Calculations on ZnGeN2 (space group Ima2) with PET-OMat-S (machine-learned potential) (remark: without LO-TO splitting) yield a maximum zone-center phonon frequency (no LO-TO splitting) of 826 cm⁻¹. In experiments on ZnGeN2 (Pna21), the highest zone-centre phonon is 785.9 cm⁻¹ (single crystal, polarized micro-Raman).

With GGA-PBEsol, we obtain for MgO (remark: without LO-TO splitting) a maximum zone-center phonon frequency (no LO-TO splitting) of 393 cm⁻¹. Experiment gives it a highest zone-centre phonon of 401 cm⁻¹ (rocksalt, powder, IR absorption).

Calculations on Al2P3Sb (space group P3m1) with PET-MAD-S 1.6 (machine-learned potential) (remark: without LO-TO splitting) yield a maximum zone-center phonon frequency (no LO-TO splitting) of 459 cm⁻¹.

Calculations on SiSn (space group Pmma) (-2% strain applied along the [010] axis) with LDA (remark: without LO-TO splitting) yield a maximum zone-center phonon frequency (no LO-TO splitting) of 409 cm⁻¹.

With GGA-PBE, we obtain for a sheet of HfTaSe4 (-3% biaxial strain in its plane) (remark: without LO-TO splitting) a maximum zone-center phonon frequency (no LO-TO splitting) of 251 cm⁻¹.

Calculations on Pb3S2Se (space group P-3m1) (+1.5% uniaxial strain along [0001]) with GGA-PBEsol (remark: without LO-TO splitting) yield a maximum zone-center phonon frequency (no LO-TO splitting) of 228 cm⁻¹.

Calculations on Al2AsSb (space group R3m) (-0.75% (0001) biaxial strain) with PBE+D3(BJ) (remark: without LO-TO splitting) yield a maximum zone-center phonon frequency (no LO-TO splitting) of 365 cm⁻¹.

With GFN1-xTB (tight binding), we obtain for Ga3Al3As5Sb (space group P3m1) (+1% biaxial strain in the (0001) plane) (remark: without LO-TO splitting) a maximum zone-center phonon frequency (no LO-TO splitting) of 346 cm⁻¹.

Calculations on a 2D slab of GaTe (in-plane ε_xx = ε_yy = +6%) with GGA-PBEsol (remark: without LO-TO splitting) yield a maximum zone-center phonon frequency (no LO-TO splitting) of 264 cm⁻¹.

Calculations on trigonal CTi2 (space group R-3m) with GGA-PBE (remark: without LO-TO splitting) yield a maximum zone-center phonon frequency (no LO-TO splitting) of 632 cm⁻¹.

Calculations on Ga2TeS (space group R-3m) with PET-OMat-S (machine-learned potential) (remark: without LO-TO splitting) yield a maximum zone-center phonon frequency (no LO-TO splitting) of 142 cm⁻¹.

With SevenNet-l3i5 (machine-learned potential), we obtain for AlCuF4 (space group Cmmm) (remark: without LO-TO splitting) a maximum zone-center phonon frequency (no LO-TO splitting) of 592 cm⁻¹.

Calculations on Ga5N4As (space group I-4m2) with PET-MAD-S 1.6 (machine-learned potential) (remark: without LO-TO splitting) yield a maximum zone-center phonon frequency (no LO-TO splitting) of 646 cm⁻¹.

Calculations on SbScSe2Te (space group R3m) with PBE+D3(BJ) (remark: without LO-TO splitting) yield a maximum zone-center phonon frequency (no LO-TO splitting) of 253 cm⁻¹.

Calculations on CsCdF3 (space group Pm-3m) with LDA (remark: without LO-TO splitting) yield a maximum zone-center phonon frequency (no LO-TO splitting) of 412 cm⁻¹.

With Tersoff (force field), we obtain for Ge5Si3 (space group Pmm2) (+0.75% (100) biaxial strain) (remark: without LO-TO splitting) a maximum zone-center phonon frequency (no LO-TO splitting) of 485 cm⁻¹.